{"formula": "Ta5Ir3C", "sg": "P63/mcm", "xc": "r²SCAN", "E_form [eV/atom]": -0.6}
{"formula": "Sr2FeNbO6", "sg": "C2/m, No. 12", "xc": "r²SCAN", "E_form [eV/atom]": -2.9}
{"formula": "MgCo6P4", "sg": "P-6m2, No. 187", "xc": "r²SCAN", "E_form [eV/atom]": -0.5}
{"formula": "K2B12H12", "sg": "Fm-3, No. 202", "xc": "r2SCAN+rVV10", "E_form [eV/atom]": -0.4}
{"formula": "hexagonal MnScO3", "xc": "HSE06", "E_form [eV/atom]": -2.8}
{"formula": "SrCuScS3", "sg": "Cmcm, No. 63", "xc": "r2SCAN+rVV10", "E_form [eV/atom]": -1.9}
{"formula": "L10 CrPt", "sg": "P4/mmm", "xc": "PBE", "E_form [eV/atom]": -0.1}
{"formula": "CrNi2B3", "sg": "Cmcm, No. 63", "xc": "PBE", "E_form [eV/atom]": -0.3}
{"formula": "Cs5Pd2Pb10", "sg": "Amm2", "case": "no spin", "xc": "r2SCAN+rVV10", "E_form [eV/atom]": -0.3}
{"formula": "TlYS2", "sg": "R-3m, No. 166", "xc": "PBE", "E_form [eV/atom]": -1.5}
{"formula": "Ba2Cu2S", "sg": "R-3m", "xc": "r²SCAN", "E_form [eV/atom]": -0.9}
{"formula": "RbK2NpO4", "sg": "Pmna, No. 53", "xc": "r²SCAN", "E_form [eV/atom]": -2.4}
{"formula": "half-Heusler LiInSn", "xc": "r²SCAN", "E_form [eV/atom]": -0.3}
{"formula": "CoScI4F", "sg": "P-42c, No. 112", "xc": "r2SCAN+U", "E_form [eV/atom]": -1.5}
{"formula": "TlF3", "sg": "Pnma, No. 62", "xc": "r²SCAN", "E_form [eV/atom]": -2.0, "lab value": "formation enthalpy = -136.9 kcal/mol (298 K)"}
{"formula": "Li2CaEu2F8", "sg": "I4/mmm", "xc": "r²SCAN", "E_form [eV/atom]": -3.8}
{"formula": "antifluorite Rh2P", "xc": "PBE", "E_form [eV/atom]": -0.8}
{"formula": "Li3SbS4", "sg": "P-43m", "xc": "HSE06", "E_form [eV/atom]": -0.9}
{"formula": "VO", "sg": "P-6m2, No. 187", "xc": "r2SCAN+U+rVV10", "E_form [eV/atom]": -2.1, "lab value": "VO (face-centred cubic, Fm-3m): formation enthalpy = -431.8 kJ/mol (298 K)"}
{"formula": "EuZr(BO3)2", "sg": "R-3c", "xc": "r²SCAN", "E_form [eV/atom]": -3.1}
{"formula": "NbOs2Ir", "sg": "Cmcm", "xc": "r²SCAN", "E_form [eV/atom]": -0.3}
{"formula": "Na2Y2CdTe5", "sg": "P3m1, No. 156", "xc": "r2SCAN+rVV10", "E_form [eV/atom]": -1.3}
{"formula": "Tl2CuNiCl6", "sg": "P4/mmm, No. 123", "xc": "r²SCAN", "E_form [eV/atom]": -1.0}
{"formula": "alpha-LiNH2", "sg": "I-4, No. 82", "xc": "r²SCAN", "E_form [eV/atom]": -0.6, "lab value": "formation enthalpy = -186.3 kJ/mol (powder)"}
{"formula": "Cu2SiSe3", "sg": "Cc", "xc": "PBE", "E_form [eV/atom]": -0.3}
{"formula": "SrPb2WO6", "sg": "I4/m", "xc": "r2SCANh", "E_form [eV/atom]": -2.0}
{"formula": "VWN2", "sg": "P63/mmc, No. 194", "case": "spin-unpolarized", "xc": "r²SCAN", "E_form [eV/atom]": -0.8}
{"formula": "BiSbBr2", "sg": "C2/m, No. 12", "xc": "HSEsol", "E_form [eV/atom]": -0.5}
{"formula": "RbCr2F7", "sg": "Pmc21", "xc": "r2SCAN+U", "E_form [eV/atom]": -3.1}
{"formula": "BaCuAuO4", "sg": "C2/m, No. 12", "xc": "r²SCAN", "E_form [eV/atom]": -1.3}
{"formula": "BaCaCo2O5", "sg": "P4/nbm, No. 125", "xc": "r2SCAN+U+rVV10", "E_form [eV/atom]": -2.1}
{"formula": "TlReO4", "sg": "P-1, No. 2", "xc": "r2SCAN+rVV10", "E_form [eV/atom]": -1.6}